Calculated properties

Crystal & Space group & System & Functional & Remark & Result & experimental value \\
\hline
Ti$_{7}$NiSi$_{8}$ & Pm, monoclinic & (001) in-plane biaxial strain of +2.4%, no out-of-plane cell relaxation & DFT-r2SCAN & - & density of states within about 0.4 eV of the Fermi level 0.592 states/eV per atom; energy relative to the unstrained cell 16.39 meV/atom; mean in-plane stress, positive in tension 7.337 GPa & - \\
Ti3Mn & Pm-3m & - & SevenNet-0 (machine-learned potential) & doubtful: the cell is unstable against strain in DFT & elastic constant C11 84.30 GPa; elastic constant C12 87.85 GPa; elastic constant C44 30.87 GPa & - \\
CoNiSi$_{4}$ & P4/mmm, tetragonal & at 3 gigapascals & DFT-r2SCAN & - & density of states within about 0.2 eV of the Fermi level 0.170 states/eV per atom & - \\
CrMnTe$_{2}$ & P$\bar{3}$m1, trigonal & - & DFT-r2SCAN & doubtful: it relaxed to a cell whose proportions differ from the given one's by over 8% & volume 24.5 Å³/atom & - \\
Pb$_{3}$ZrTi$_{2}$O$_{9}$ & Pmm2, orthorhombic & (001) in-plane biaxial strain of +2%, no out-of-plane cell relaxation & PET-MAD-S 1.6 (machine-learned potential) & - & energy relative to the unstrained cell 9.921 meV/atom; mean in-plane stress, positive in tension 5.612 GPa & - \\
PbSn$_{2}$Se$_{3}$ & P$\bar{3}$m1, trigonal & uniaxial strain ∥ [0001]: -4.5%, transverse dimensions constant & SevenNet-l3i5 (machine-learned potential) & - & energy relative to the unstrained cell 11.49 meV/atom; uniaxial stress, positive in tension -2.895 GPa & - \\
thortveitite-type Mg$_{2}$As$_{2}$O$_{7}$ & - & - & DFT-PBEsol & - & mean electronic relative permittivity 3.250; long-wavelength refractive index (mean over directions) 1.803 & - \\
Au$_{3}$Pd & Pmmn, orthorhombic & constrained to the Au$_{3}$In lattice & DFT-PBE & - & density of states within about 0.2 eV of the Fermi level 0.331 states/eV per atom & - \\
Mg$_{6}$CdZnO$_{8}$ & P2/m, monoclinic & under biaxial strain of +1% in the (010) plane & DFT-r2SCAN & - & calculated smallest direct gap 3.352 eV & - \\
In2AsSb & P-4m2 & on the lattice of In2PSb & DFT-PBE & - & mean distance to the nearest neighbour 2.697 Å; mean distance from the As site to its 4 nearest neighbours 2.666 Å & - \\
Tl4PbTe3 & I4/mcm & +1.5% biaxial strain in the (001) plane & DFT-PBEsol & doubtful: the gap is so narrow that the bands may be crossed or inverted & calculated band gap 0.03 eV & unstrained Tl4PbTe3 (tetragonal, I4/mcm): band gap = 0.19 eV (single crystal, ellipsometry / UV-vis diffuse reflectance) \\
TiSn3S3Se5 & P3m1 & - & DFT-r2SCAN & doubtful & electron effective mass 0.83 m_e & - \\
Ni$_{3}$Al$_{4}$ & C2/m, monoclinic & uniaxial strain ∥ [010]: +1% & DFT-PBEsol & - & density of states within about 0.2 eV of the Fermi level 0.502 states/eV per atom; energy relative to the unstrained cell 0.409 meV/atom; uniaxial stress, positive in tension 0.969 GPa & - \\
Co$_{2}$ZnAs & Fm$\bar{3}$m, cubic & - & DFT-PBEsol & - & density of states within about 0.2 eV of the Fermi level 0.468 states/eV per atom; mean Fermi velocity 4.153 10⁵ m/s; spin polarisation near the Fermi level 25.60 %; largest spin moment on one atom 0.670 μB & - \\
BaEuAl$_{8}$ & Cmmm, orthorhombic & - & DFT-PBE & - & volume 22.5 Å³/atom & - \\
GeGa$_{2}$Te$_{4}$ & R3m, rhombohedral & - & DFT (LDA) & - & volume 25.8 Å³/atom & - \\
La2Ag4MgIn & P4/mmm & - & PET-MAD-S 1.6 (machine-learned potential) & - & formation energy -0.33 eV/atom & - \\
GaTe & - & sheet, +6% biaxial strain in its plane & HSE06@PBE & - & calculated band gap 1.30 eV & - \\
ZnSnO$_{2}$ & Pm, monoclinic & - & SevenNet-0 (machine-learned potential) & - & volume 15.7 Å³/atom & - \\
PdPtSbSn & P3m1, trigonal & - & PET-OMAD-S (machine-learned potential) & - & elastic constant C44 49.21 GPa; Poisson's ratio (Hill average) 0.354; longitudinal speed of sound in a polycrystal 3.916 km/s; transverse speed of sound in a polycrystal 1.860 km/s; elastic Debye temperature 229.1 K & - \\
MnVAs$_{2}$Br$_{2}$ & Pm, monoclinic & - & DFT-PBEsol & - & lattice constant a 5.761 Å; lattice constant b 3.450 Å; lattice constant c 6.079 Å; density 5.712 g/cm³; mean distance to the nearest neighbour 2.439 Å; β of the conventional cell 90.39 ° & - \\
Cs$_{2}$HgGeCl$_{6}$ & Amm2, orthorhombic & uniaxial strain ∥ [001]: +0.75% & PET-OMAD-S (machine-learned potential) & - & volume 29.4 Å³/atom & - \\
4H-Ag & P63/mmc & - & GFN1-xTB (tight binding) & without LO-TO splitting & highest zone-center phonon 162 cm-1 & - \\
ThGa$_{2}$ & I4$_{1}$/amd, tetragonal & - & DFT-PBEsol & - & volume 21.6 Å³/atom & volume = 21.95 Å³/atom (diffraction) \\
WMoNi6 & P-6m2 & - & EAM (force field) & - & volume 11.8 Å³/atom & - \\
Mn$_{4}$N & Pm$\bar{3}$m, cubic & - & DFT-PBEsol & doubtful & lattice constant a 3.689 Å; density 7.732 g/cm³; mean distance to the nearest neighbour 1.997 Å & a = 3.86 Å (ε, face-centered cubic), density = 6.76 g/cm³ (X-ray) \\
Hf2CP & R-3m & - & DFT-PBEsol & - & formation energy -1.18 eV/atom & - \\
Na$_{3}$PSe$_{4}$ & I$\bar{4}$3m, cubic & constrained to the Na$_{3}$SbSe$_{4}$ lattice & DFT-PBE & - & static dielectric constant 17.1 & - \\
AgCrTe2 & R3m & +1% biaxial strain in the (0001) plane & DFT-PBE & - & volume 26.8 Å³/atom & - \\
SiC & R$\bar{3}$m, rhombohedral & uniaxial strain ∥ [11$\bar{2}$0]: +0.8% & MEAM (force field) & without LO-TO splitting & highest zone-center phonon 1509 cm-1 & unstrained SiC (3-layer polytype, F-43m): highest zone-centre phonon = 795 cm⁻¹ (Raman) \\
GeHfO$_{4}$ & Cmmm, orthorhombic & - & SevenNet-0 (machine-learned potential) & - & volume 11.2 Å³/atom & GeHfO4 (I41/a): volume = 10.34 Å³/atom (diffraction) \\
Mg$_{4}$TeSe$_{3}$ & P$\bar{4}$3m, cubic & - & PBEsol+D3 & - & bulk modulus 49 GPa & - \\